First-principles data

Task: estimate the PBEsol result for a neutral mercury monovacancy in Ba<sub>2</sub>CuHgS<sub>4</sub> (No. 123) (calculated in a cell of 32 atoms) (remark: doubtful).
Answer: D(E) averaged from about 0.4 eV below to about 0.4 eV above E<sub>F</sub> 0.314 states/eV per atom

Task: estimate the PBE result for TiNbGe<sub>2</sub>Si<sub>2</sub> (1 0 0) (No. 5) (6.4 Å thin film).
Answer: work function 4.21 eV

Task: estimate the PET-MAD-S 1.6 (machine-learned potential) result for ordered In<sub>0.5</sub>Ga<sub>0.5</sub>As<sub>0.75</sub>Sb<sub>0.25</sub> (No. 160).
Answer: lowest optical phonon frequency at Γ (imaginary shown as negative) 37.76 cm-1

Task: estimate the PBEsol result for KAgSb<sub>2</sub>S<sub>4</sub> (No. 5).
Answer: ρ<sub>calc</sub> 4.147 g/cm^3, mean NN distance 2.530 angstrom, a-axis length 8.191 angstrom, unit cell dimension b 8.989 angstrom, unit-cell parameter c 6.772 angstrom and conventional unit-cell parameter β 123.6 deg

Q: What does LDA give for S substituting for As in chalcopyrite ZnGeAs2 (I-42d) (1 in 16) (remark: doubtful: it includes the strain energy of another functional's geometry)?
A: The ΔE<sub>sub</sub> is -0.06 eV.

Q: What does PBEsol give for CoNiAl<sub>5</sub> (No. 8)?
A: The D(E) averaged from about 0.2 eV below to about 0.2 eV above E<sub>F</sub> is 0.521 states/eV per atom.

Task: estimate the LDA result for B20 NiSi (P213).
Answer: heat of formation -0.43 eV per atom
As measured, NiSi (Pnma) has a formation enthalpy of -89.9 kJ/mol (298 K).

Q: What does r2SCAN give for ordered Hf<sub>0.5</sub>Ti<sub>0.5</sub>Si (0 1 0) (No. 11) (9.2 Å thin film) (remark: doubtful: it includes the strain energy of another functional's geometry)?
A: The surface energy σ is 1.94 J m-2.

Q: What does PBEsol give for ordered In<sub>0.6</sub>Ga<sub>0.4</sub>P<sub>0.6</sub>As<sub>0.4</sub> (11-20) (No. 160) (8.2 Å thin film)?
A: The electron affinity is 4.00 eV.

Task: estimate the MS2 result for rock-salt TaC (No. 225) (remark: doubtful: it includes the strain energy of another functional's geometry).
Answer: heat of formation -0.59 eV per atom
Experimentally, it has a formation enthalpy of -144.8 kJ/mol (face-centred cubic).

Q: What does PBE give for Ta<sub>4</sub>CuPt<sub>3</sub>Al<sub>8</sub> (No. 71)?
A: The ρ<sub>calc</sub> is 10.44 g/cm^3, the mean NN distance is 2.788 angstrom, the a-axis length is 5.663 angstrom, the unit cell dimension b is 7.895 angstrom, the unit-cell parameter c is 11.30 angstrom and the mean interatomic distance between copper and its 12 nearest neighbouring atoms is 2.807 angstrom.

Task: estimate the r2SCAN result for a neutral titanium monovacancy (site 1 of 2) in PbTi<sub>3</sub>O<sub>8</sub> (No. 65) (calculated in a cell of 24 atoms).
Answer: computed max. energy gap near E<sub>F</sub> 1.016 eV and computed HOMO-LUMO energy gap ΔE<sub>HL</sub> 0.000 eV

Task: estimate the PBE+D3(BJ) result for niobium incorporated on the tantalum sublattice in TaWS<sub>4</sub> (No. 164) (1 of 6 replaced).
Answer: a-axis length 3.228 angstrom, unit-cell parameter c 24.07 angstrom, average distance from the dopant site to its 6 nearest neighbors 2.451 angstrom and lattice volume change on a per-atom basis -0.163 %

Q: What does HSE06@PBE give for a 2D sheet of orthorhombic SnSe (No. 62) (N = 4 layers)?
A: The electron affinity is 3.52 eV.
In the lab, SnSe (orthorhombic (GeS-type, Pnma)) shows an electron affinity of 4.03 eV ((100) face, photoemission plus optical absorption).

Q: What does MACE-MPA-0 (machine-learned potential) give for a neutral oxygen monovacancy in body-centered tetragonal ZnO (Zn-rich limit, 32-atom supercell)?
A: The defect formation enthalpy ΔH<sub>f</sub> is 1.11 eV.

Q: What does r2SCAN+D3(BJ) give for S substituting for Te in MoSeTe (R3m) (1 in 16)?
A: The a-axis length is 3.410 angstrom, the unit-cell parameter c is 20.26 angstrom, the average distance from the dopant site to its 3 nearest neighbors is 2.401 angstrom and the lattice volume change on a per-atom basis is -0.757 %.

Task: estimate the PBE result for copper incorporated on the palladium sublattice in HfPdSi (No. 62) (1 of 8 replaced).
Answer: computed HOMO-LUMO energy gap ΔE<sub>HL</sub> 0.000 eV

Q: What does rev-vdW-DF2 give for a sheet of GeBiSbTe4 (R3m) (1 layer) (remark: doubtful)?
A: The valence band maximum below the vacuum level is 5.35 eV.

Q: What does LDA give for GeSe<sub>2</sub> (0 1 0) (No. 43) (21.3 Å thin film)?
A: The valence band maximum below the vacuum level is 5.95 eV.

Q: What does SevenNet-0 (machine-learned potential) give for ordered Sn<sub>0.25</sub>Ge<sub>0.25</sub>Si<sub>0.5</sub>O<sub>2</sub> (No. 44)?
A: The heat of formation is -2.05 eV per atom.

Task: estimate the PBEsol result for a (010)-oriented slab of Cd<sub>2</sub>SnO<sub>4</sub> (thickness ≈ 10 Å, Ge substituted for the outermost Cd) (remark: doubtful).
Answer: nearest-neighbour distance from a substitution site to the rest of the slab 1.998 angstrom

Task: estimate the LDA result for PtCuSn<sub>2</sub> (0 1 0) (No. 58) (7.0 Å thin film).
Answer: work function 4.38 eV

Q: What does PBE+D3 give for Zn3CdS3Se (Amm2)?
A: The reciprocal of the direction-averaged inverse hole effective mass is 0.337 m0 and the frequency of the highest optical mode at Γ in the computed cell is 311.4 cm-1.

Q: What does LDA give for a 2D sheet of PbBr<sub>2</sub> (No. 166) (N = 3 layers)?
A: The computed bandgap energy is 2.43 eV.
As measured, bulk PbBr2 (Pnma) has a band gap of 4.23 eV (from exciton spectrum).